DFT results

SnSiGe2 in P-4m2 by DFT (PBEsol) → volume 25 Å^3/atom
Pt3SSe5 in P3m1 by rev-vdW-DF2 → volume 20 Å^3/atom
fcc platinum by optB88-vdW → volume 16 Å^3/atom [lab value: volume 15.09 Å³/atom (diffraction)]
PtZrSe4 in P2/m, at a pressure of 1.5 GPa by PBE+D3(BJ) → volume 21 Å^3/atom
Zr3N2O3 in Cmc21 by DFT (r2SCAN) → volume 14 Å^3/atom
molybdenum sulfide selenide in P-6m2, +0.75% biaxial strain parallel to (0001) by PBE+D3(BJ) → volume 19 Å^3/atom
vanadium nitride in Fm-3m, at a pressure of 10 GPa by PET-OMAD-S (machine-learned potential) → volume 8 Å^3/atom [lab value: VN (Fm-3m) at ambient pressure: volume 8.79 Å³/atom (diffraction)]
Tl2Pt in I4/mcm by DFT (PBE) → volume 23 Å^3/atom [lab value: volume 21.58 Å³/atom (diffraction)]
SnIn in C222 by AM05 → volume 27 Å^3/atom
AuInF4 in Cmmm by PBE+D3(BJ) → volume 17 Å^3/atom
CuNi in Cmmm, at a pressure of 9 GPa by PET-OMat-S (machine-learned potential) → volume 11 Å^3/atom
CsCl-type iron rhodium by DFT (PBE) → volume 14 Å^3/atom [lab value: volume 13.41 Å³/atom (diffraction)]
Mg2OsH6 in Fm-3m, +1.5% biaxial strain in the (111) plane by DFT (PBEsol) → volume 8 Å^3/atom
SnPbO2 in Cmc21, at a pressure of 4.5 GPa by DFT (LDA) → volume 16 Å^3/atom
Rh5FeTi2B2 in P4/mbm by DFT (PBE) → volume 13 Å^3/atom
Nb5HfN6 in C2/m, -2.4% uniaxial deformation along [100] by MACE-MPA-0 (machine-learned potential) → volume 11 Å^3/atom